* In4Ga2As3Sb3 in P3m1, #156: DFT (PBE) volume 31.6 Å3/atom
* Ti in Fm-3m, #225: GFN1-xTB (tight binding) volume 18.3 Å3/atom [measured: Ti (P63/mmc): volume = 17.66 Å³/atom (diffraction)]
* YNi2B2C in I4/mmm, #139, at a pressure of 10 GPa: DFT (PBE) volume 10.4 Å3/atom
* Hf2SnSiO8 in I-4m2, #119, +1.5% biaxial strain parallel to (001): PET-OMAD-S (machine-learned potential) volume 12.1 Å3/atom
* Ba3ZrTi2O9 (barium zirconium titanium oxide) in P4/mmm, #123: r2SCAN meta-GGA volume 13.5 Å3/atom
* VTa2NbN4 (vanadium tantalum niobium nitride) in P3m1, #156: r2SCAN meta-GGA volume 12.4 Å3/atom
* PtCuAsS2 in Cmc2_1, #36, under uniaxial strain of +2.4% in the [010] direction: r2SCAN meta-GGA volume 17.7 Å3/atom [measured: unstrained PtCuAsS2 (Cmc21): volume = 17.45 Å³/atom (diffraction)]
* PtNiSi2 (platinum nickel silicide) in Pmc2_1, #26: CHGNet 0.3.0 (machine-learned potential) volume 13.9 Å3/atom
* GeSnO4 in Cmmm, #65, under uniaxial strain of +3% in the [010] direction: rigid-ion Morse (force field) volume 10.9 Å3/atom
* Sc2InN3 (scandium indium nitride) in P-3m1, #164: r2SCAN meta-GGA volume 11.8 Å3/atom
* Zn3SSe2 in I-4m2: DFT (PBEsol) volume 21.3 Å3/atom
* Li4SrSe2F2 in P4/mmm: PBE+D3(BJ) volume 20.9 Å3/atom
* Re3B in Cmcm, +1% uniaxial strain along [100]: DFT (PBE) volume 12.6 Å3/atom [measured: unstrained Re3B (Cmcm): volume = 12.21 Å³/atom (diffraction)]
* Ag2CoGaF7 weberite: PBE+U volume 13.9 Å3/atom
* cubic Laves phase ErAl2: DFT (PBE) volume 20.4 Å3/atom
* FeNiB2 in Pmn21, +1.5% uniaxial strain along [100]: CHGNet 0.3.0 (machine-learned potential) volume 8.0 Å3/atom
* Ru3Pt intermetallic in Imm2, #44, +2.25% biaxial strain parallel to (001): DFT (PBEsol) volume 14.1 Å3/atom
* SiAl6 in C2/m, #12: DFT (PBEsol) volume 15.8 Å3/atom
* Li2CrO2 (lithium chromium oxide) in P-3m1, #164: DFT (PBEsol) volume 8.9 Å3/atom
* TiSnSi2O8 in P3, #143, at a pressure of 4.5 GPa: DFT (PBEsol) volume 16.9 Å3/atom
* GeSi4 in C2: DFT (PBEsol) volume 20.5 Å3/atom
* CaMgAsBr in Pmm2, at 3 GPa: PBEsol+D3 volume 22.7 Å3/atom
* MgZnGe2O6 in R3, +1.6% uniaxial strain along [0001]: SevenNet-0 (machine-learned potential) volume 10.3 Å3/atom
* ZrHfNbN3 (zirconium hafnium niobium nitride) in Imm2, #44: MACE-MPA-0 (machine-learned potential) volume 11.7 Å3/atom